Computed values

Formula & Symmetry & Case & Functional & Result & observed \\
\hline
GaYScN3 & Cm & - & DFT-PBEsol & mass density 4.906 g/cm^3; mean nearest-neighbor separation 2.046 Å; lattice parameter a 11.81 Å; b 3.531 Å; c 7.990 Å; cell angle beta (conventional cell) 93.40 ° & - \\
Sn4AgAu3 & P2/m & - & DFT-PBE & mass density 10.21 g/cm^3; mean nearest-neighbor separation 2.860 Å; lattice parameter a 5.663 Å; b 4.381 Å; c 7.692 Å; cell angle beta (conventional cell) 90.05 ° & - \\
AlGa4NAs4 & I-4m2 & - & DFT-PBEsol & mass density 5.142 g/cm^3; mean nearest-neighbor separation 2.328 Å; lattice parameter a 3.860 Å; c 26.86 Å; mean bond length between the N site and its 4 nearest neighbours 2.128 Å & - \\
ZnY4N4O & P-43m & - & DFT-PBEsol & mass density 5.668 g/cm^3; mean nearest-neighbor separation 2.045 Å; lattice parameter a 5.247 Å; average first-shell bond length around the N site 2.016 Å & - \\
rhombohedral neodymium oxide fluoride & - & - & DFT-PBEsol & mass density 6.923 g/cm^3; mean nearest-neighbor separation 2.372 Å; lattice parameter a 3.910 Å; c 19.48 Å; mean bond length between the Nd site and its 8 nearest neighbours 2.415 Å & a = 3.955, c = 19.711 Å (powder X-ray diffraction); NdOF (phase not stated): density 6.69 g/cm³ \\
Ba5As3H & P6_3/mcm & - & DFT-PBEsol & mass density 5.310 g/cm^3; mean nearest-neighbor separation 3.180 Å; lattice parameter a 9.397 Å; c 7.462 Å; average first-shell bond length around the Ba site 3.540 Å & - \\
orthorhombic beryllium silicon nitride & Pna2_1 & - & DFT-PBE & mass density 3.186 g/cm^3; mean nearest-neighbor separation 1.754 Å; lattice parameter a 5.000 Å; b 5.775 Å; c 4.701 Å; shortest Be–X distance (X any atom) 1.768 Å & density 3.24 g/cm³ (298 K, X-ray), a = 2.869, c = 4.668 Å (mean value; basic cell, superstructure ignored, on the paper's own axes) \\
Rb4HCl3 & Imma & - & DFT-PBEsol & mass density 2.804 g/cm^3; mean nearest-neighbor separation 3.135 Å; lattice parameter a 6.453 Å; b 6.460 Å; c 25.52 Å & - \\
MgCe & Pm-3m & under uniaxial strain of +1.6% in the [001] direction & DFT-PBEsol & mass density 5.137 g/cm^3; mean nearest-neighbor separation 3.256 Å; minimum first-shell coordination distance d_min of Mg 3.256 Å; longest center-to-vertex distance in the Mg coordination polyhedron 3.256 Å; mean transverse strain ε_trans -0.694 % & - \\
TaS4 & P4/mcc & - & DFT-PBE & mass density 5.357 g/cm^3; mean nearest-neighbor separation 2.292 Å; lattice parameter a 5.562 Å; c 6.195 Å; mean bond length between the S site and its 5 nearest neighbours 2.625 Å & - \\
Tl5AgSe3 & P-62m & - & DFT-PBE & mass density 7.684 g/cm^3; mean nearest-neighbor separation 2.964 Å; lattice parameter a 8.839 Å; average first-shell bond length around the Tl site 3.309 Å & - \\
ZnPb3Se4 & R-3m & - & DFT-PBE & mass density 7.667 g/cm^3; mean nearest-neighbor separation 2.969 Å; lattice parameter a 4.237 Å; c 41.91 Å; mean bond length between the Se site and its 6 nearest neighbours 3.011 Å & - \\